{"formula": "Y2Sc2AlN5", "sg": "R3m", "xc": "DFT-PBEsol", "atomic volume [Å3/atom]": 11.8}
{"formula": "Lu2In3Ga3N8", "sg": "P3m1", "xc": "DFT-PBEsol", "lowest zone-center optical phonon frequency (negative if imaginary) [cm^-1]": 32.05}
{"formula": "Ti4Ni4In2BiSb", "sg": "I-4", "xc": "GW (G0W0 from r²SCAN)", "calculated direct band gap [eV]": 0.782}
{"formula": "TeO3", "sg": "R-3c", "case": "(10-10) plane strained biaxially by -0.8%", "xc": "DFT-PBEsol", "energy relative to the unstrained structure [meV atom⁻¹]": 1.258, "avg. in-plane stress (+ = tension) [GPa]": -2.172}
{"formula": "ordered Mg0.5Zn0.5S", "sg": "Pmc2_1", "xc": "DFT-r2SCAN", "remark": "without LO-TO splitting", "maximum zone-center phonon frequency (no LO-TO splitting) [cm^-1]": 356}
{"formula": "10H-SiC", "sg": "P3m1", "case": "+1% biaxial strain in (10-10), no Poisson relaxation", "xc": "DFT-PBEsol", "remark": "without LO-TO splitting", "maximum zone-center phonon frequency (no LO-TO splitting) [cm^-1]": 919, "experiment": "unstrained SiC (3-layer polytype, F-43m): highest zone-centre phonon 795 cm⁻¹ (Raman)"}
{"formula": "ε-FeSi-type NiSi", "case": "under uniaxial strain of +2.4% in the [111] direction", "xc": "DFT (LDA)", "atomic volume [Å3/atom]": 10.9, "experiment": "unstrained NiSi (Pnma): volume 12.10 Å³/atom (diffraction)"}
{"formula": "Na2Mg2SbAs", "sg": "P4mm", "case": "1 + 1 superlattice", "xc": "DFT-r2SCAN", "hole effective mass mh* harmonically averaged over directions [m_0]": 0.466}